Crystal	Space group	Case	Functional	Remark	Result	expt.
BiGaO$_3$	Cm	at 9 GPa	PBEsol	-	lowest optical phonon frequency at Γ (imaginary shown as negative) 54.94 cm^-1; average electronic part of the relative permittivity 6.081; zero-frequency electronic refractive index (directional average) 2.466	-
ordered Sn$_{0.8}$Ge$_{0.2}$S	R-3m	-	MACE-MPA-0 (machine-learned potential)	without LO-TO splitting	ω$_{max}$(Γ) 237 cm^-1	-
AcNa$_2$S$_2$Te$_2$Y	P2/m	-	MS0	-	ΔE$_f$ -1.65 eV atom⁻¹	-
ordered MoS$_{1.5}$Se$_{0.5}$	Pm	-	vdW-DF-C09	-	theoretical bandgap energy 0.74 eV	MoS1.5Se0.5 (alloy, P63/mmc): optical gap = 1.79 eV (1 layer, photoluminescence)
triclinic ZnScAlSe3Te	P1, triclinic	same cell size and shape as ZnGaAlSe3Te	GW (G0W0@r2SCAN)	-	theoretical bandgap energy 2.75 eV	-
BaSr3S4	P4/mmm	-	LDA	-	directionally averaged hole effective mass (harmonic mean) 0.494 m₀; Voigt–Reuss–Hill shear modulus 33.51 GPa; Hill-averaged Young's modulus 83.78 GPa; stiffness matrix element C11 97.71 GPa; stiffness matrix element C12 50.93 GPa	-
NbRh$_5$	Cmmm	+2.4% biaxial (001) strain at constant perpendicular cell length	PBEsol	-	theoretical bandgap energy 0.00 eV	-
Ti4N3	Cmmm	-1.5% uniaxial strain along [010]	HSE06	-	theoretical bandgap energy 0.00 eV	-
TaAlRu3	Cmcm	-	PBEsol	-	Debye temperature derived from elastic moduli 422.5 K	-
ORa$_2$Rb$_2$S$_2$	Cm	-	HSE06	-	theoretical bandgap energy 2.07 eV	-
AlAsGa$_3$PSb$_2$	Pm	-	AM05	-	average volume per atom 24.9 Å^3/atom	-
S$_7$Sn$_3$TeZr	P3m1	-	HSE06+D3(BJ)	-	theoretical bandgap energy 0.00 eV	-